Benchmark for AgMn(IO3)4 (P-1)

Volume. Calculations give 14.35 Å³/atom with r2SCAN+rVV10. Measurements give 14.87 Å³/atom (293 K, diffraction).